Calculated properties

## greenockite (CdS), +1% biaxial strain in the (0001) plane
PBE results
volume per atom: 26.4 Å^3/atom
observed: unstrained CdS (P63mc): volume = 25.12 Å³/atom (diffraction)

## β-Mn2O7V2, +2.4% uniaxial strain along [010]
PBE results
volume per atom: 12.8 Å^3/atom
observed: unstrained Mn2O7V2 (C2/m): volume = 12.85 Å³/atom (diffraction)

## PtPd3SiGe3 (Pm)
PBE results
volume per atom: 16.3 Å^3/atom

## AlN5Y4 (R-3m)
BLYP results
volume per atom: 14.0 Å^3/atom

## HfI2P2Sn (Pm), -3% biaxial strain in the (100) plane
PBE+D3(BJ) results
volume per atom: 26.7 Å^3/atom

## Co2H2Th (P6/mmm)
r²SCAN results
volume per atom: 11.1 Å^3/atom

## O9Pb3SnTi2 (P4/mmm), at 3 GPa
r²SCAN results
volume per atom: 12.5 Å^3/atom

## ordered Ga1.5Al0.5O3 (R3), +2.4% uniaxial strain along [11-20]
SevenNet-l3i5 (machine-learned potential) results
volume per atom: 9.8 Å^3/atom

## Co3NiSi4 (R3)
AM05 results
volume per atom: 10.6 Å^3/atom

## Te-I
r²SCAN results
volume per atom: 36.2 Å^3/atom
observed: volume = 33.99 Å³/atom (diffraction)

## Al4C5Hf2 (R-3m)
PET-OMat-S (machine-learned potential) results
volume per atom: 11.9 Å^3/atom

## AsHLi4 (I4_1/a), -0.75% uniaxial strain along [001]
r2SCAN+D3(BJ)-ATM results
volume per atom: 14.7 Å^3/atom

## CuAu-ordered GaP0.5As0.5 (P-4m2), +1% biaxial strain in the (001) plane
PBE results
volume per atom: 22.5 Å^3/atom

## Ru2Nb3N5 (R-3m)
PBE results
volume per atom: 10.4 Å^3/atom

## HgZn3S2Se2 (P3m1)
LDA results
volume per atom: 21.7 Å^3/atom

## Cu3Sn (Pmmn), -0.8% biaxial strain in the (001) plane
PBE results
volume per atom: 14.6 Å^3/atom
observed: unstrained Cu3Sn (Pmmn): volume = 14.05 Å³/atom (diffraction)